AlScY$_{6}$N$_{8}$ (space group C2/m) by revPBE (remark: doubtful: the gap is so narrow that the bands may be inverted) => hole eff. mass (directional harmonic avg.) 0.397 mₑ
2H-WSe$_{2}$ (space group P6$_{3}$/mmc) by HSE06@PBE => calculated VBM–CBM gap 1.39 eV; vs lab value: band gap = 1.3 eV (2H, time-resolved ARPES)
CuI (space group P3m1) by PBE+D3(BJ) => volume 25.8 Å3/atom; vs lab value: CuI (F-43m): volume = 27.74 Å³/atom (diffraction)
Sn$_{2}$LaKO$_{6}$ (space group I$\bar{4}$2m), (001) plane strained biaxially by -1.5% by PBEsol+D3 => calculated VBM–CBM gap 1.57 eV
YMgKH$_{6}$ (space group P3m1) by PBEsol => ΔH$_{f}$ -0.31 eV/atom
NbSi$_{4}$C$_{5}$ (space group Imm2), at 4 gigapascals by GFN1-xTB (tight binding) => volume 11.5 Å3/atom
In2Sb2Se3Te3 (space group Cm), on the lattice of Bi2Sb2Se3Te3 by PBE+D3(BJ) => ⟨d$_{NN}$⟩ 2.859 angstrom, In-site bond length averaged over the 6 nearest neighbours 2.973 angstrom
SnCdSe$_{2}$ (space group P4mm) by MACE-MPA-0 (machine-learned potential) (remark: doubtful: it includes the strain energy of another functional's geometry) => ΔH$_{f}$ -0.26 eV/atom